| Compound | Space group | System | Theory | Remark | Result | observed |
|---|---|---|---|---|---|---|
| GdBi2O4Cl | P4/mmm, #123 | -3% biaxial strain in the (001) plane | r2SCAN | - | maximum spin magnetic moment on a single atom 6.876 μB; E(ε) − E(0) 24.84 meV/atom; average in-plane normal stress (+ tensile, − compressive) -8.034 GPa | - |
| MgNiSn2O6 | R3, #146 | - | MS0 | - | maximum spin magnetic moment on a single atom 1.717 μB | - |
| NiTa2Cl12 | P-1, #2 | -3.6% uniaxial strain along [100] | TASK | - | maximum spin magnetic moment on a single atom 1.615 μB | - |
| CdCo3O4 | R-3m, #166 | - | HSE06 | - | maximum spin magnetic moment on a single atom 2.624 μB | - |
| Ge2Cu3ZnO6 | P4mm, #99 | on the lattice of Ge2Sn3ZnO6 | LDA | doubtful | maximum spin magnetic moment on a single atom 0.155 μB | - |
| CuFeO2 | P63/mmc | spins up-down-up-down | LDA (VWN) | - | maximum spin magnetic moment on a single atom 1.015 μB; energy referenced to the calculation started from parallel spins 4.440 meV per Fe atom | CuFeO2 (R-3m): ordered moment = 4.4 μB (for Fe, by neutron diffraction) |
| CuCrTe2 | R-3m, #166 | at 4 GPa | HSE06 | - | maximum spin magnetic moment on a single atom 3.269 μB | - |
| Ca2ScFe3O8 | Cm, #8 | on the lattice of Ca2ScIn3O8 | r2SCAN | - | maximum spin magnetic moment on a single atom 4.055 μB | - |